First-principles data

Within DFT-HSE06, LiIn₂AlCl₆ (Fm3̄m, no. 225) is found to have a calculated least direct gap of 4.12 eV. Within DFT-r2SCAN, CsTaB₂O₆ (P1̄, no. 2) is found to have a volume of 14.4 Å³/atom. Experimentally, CsTaB2O6 (Pmn21) has a volume of 14.41 Å³/atom (diffraction). Ni₃PdS₄ (P4₂/m, no. 84) was studied in DFT-PBE, where its formation energy equals -0.29 eV/atom. Mn2V5O8 (C2/m) was studied in DFT-HSE06, where its band gap by HSE06 equals 1.37 eV. Within DFT-r2SCAN, HgZrTe2 (P63/mmc) is found to have a calculated band gap of 0.00 eV. Ge₂VO₆ (P4₂/mnm, no. 136) was studied in DFT-PBE, where its largest atomic moment equals 0.76 μB, its magnetisation equals 0.00 T and its lead of parallel spins over the best other order equals -19 meV per magnetic atom. Within DFT-PBE, KLa₂VS₅ (I4/mcm, no. 140) is found to have a density of 3.96 g/cm³, a cohesive energy of 4.99 eV/atom and a states at Fermi level of 0.42 per eV per atom. Within DFT-r2SCAN, K₃Ca₂H₇ (I4/mmm, no. 139) is found to have a formation energy of -0.45 eV/atom. MnAuSe₄ (P2/m, no. 10) was studied in DFT-r2SCAN, where its formation energy equals -0.35 eV/atom. TiFeH₃ (Cmcm, no. 63) was studied in DFT-r2SCAN, where its magnetic moment equals 0.00 μB/atom. Ba₂AsI₂ (C2/m, no. 12) was studied in r2SCAN+rVV10, where its formation energy equals -1.72 eV/atom. Within DFT-r2SCAN, BaCu₃Au₂ (P6/mmm, no. 191) is found to have a formation energy of -0.24 eV/atom. Within DFT-r2SCAN, HoBi₄Sb₁₂ (R3̄m, no. 166) is found to have a density of 7.47 g/cm³, an energy above competing phases of 120 meV/atom and a states at Fermi level of 0.48 per eV per atom. Within DFT-r2SCAN, NaRhGe (I4/mmm, no. 139) is found to have a formation energy of -0.29 eV/atom. ordered AuIn₀.₅Ga₀.₅ (P6₃/mmc, no. 194) was studied in DFT-r2SCAN, where its density equals 11.58 g/cm³, its cohesive energy equals 3.19 eV/atom and its states at Fermi level equals 0.36 per eV per atom. Within DFT-r2SCAN, Cs₂TlSrBr₅ (Cmc2₁, no. 36) is found to have a formation energy of -1.90 eV/atom. Within DFT-r2SCAN, KAlTe₂ (I4̄m2, no. 119) is found to have a density of 4.01 g/cm³ and a cohesive energy of 3.15 eV/atom. Cs₅CuO₂S (P4/mmm, no. 123) was studied in r2SCAN+rVV10, where its magnetic moment equals 0.00 μB/atom. Within HSEsol, RaBaTe₂ (R3̄m, no. 166) is found to have a formation energy of -1.97 eV/atom. Within r2SCAN linear response, Monte Carlo, Be₂MoSi₂N₅ (P3m1, no. 156) (transition: Curie) is found to have a Curie temperature by linear response of 181 K. Ni₂ZnGa₂Bi (R3̄m, no. 166) (no spin) was studied in DFT-r2SCAN, where its formation energy equals -0.26 eV/atom. Cs₂Rb₇Br₉ (Amm2, no. 38) was studied in r2SCAN+rVV10, where its volume equals 46.1 Å³/atom. Within DFT-PBE, Ba2LaBiSe2 (I4/mmm) is found to have a density of 5.86 g/cm³, an energy above competing phases of 41 meV/atom and a cohesive energy of 4.33 eV/atom. Within time-dependent r2SCAN, MnCrGeO₆ (P4₂nm, no. 102) is found to have a main peak of electron energy loss by TDDFT of 27.7 eV.